DFT results

At the DFT-r2SCAN level, CaMg3SiN4 (I41/a) shows a formation energy of -1.20 eV atom⁻¹.

According to DFT-r2SCAN, Na2ZnGeS4 (Pc) has a formation energy of -0.98 eV atom⁻¹.

According to DFT-PBEsol, CaTaO3(OH) (P21) has a formation energy of -2.67 eV atom⁻¹.

At the rVV10 level, PbAl2Te3 (P-3m1) shows a formation energy of -0.30 eV atom⁻¹.

According to r2SCAN+rVV10, BaCdSbF (P4/nmm) has a formation energy of -2.05 eV atom⁻¹.

At the DFT-r2SCAN level, LiInGa (Pnma) (no spin) shows a formation energy of -0.22 eV atom⁻¹.

At the r2SCAN+rVV10 level, LuCoC (P42/mmc) shows a formation energy of -0.40 eV atom⁻¹.

According to r2SCAN+rVV10, Tl2WO4 (F-43m) has a formation energy of -1.43 eV atom⁻¹. Measurements on Tl2WO4 (phase not stated) find a formation enthalpy of -1159 kJ/mol (298 K).

According to r2SCAN+rVV10, MnS (P63/mmc) has a formation energy of -1.10 eV atom⁻¹. Experiment gives MnS (Fm-3m) a formation enthalpy of -214 kJ/mol (298 K, thermochemical tables).

According to DFT-r2SCAN, Sc2ZrAs (I-4) has a formation energy of -0.83 eV atom⁻¹.

According to DFT-r2SCAN, Cs2NaSb (P63/mmc) has a formation energy of -0.56 eV atom⁻¹.

At the DFT-PBEsol level, TaV3H4 (C2/m) shows a formation energy of -0.25 eV atom⁻¹.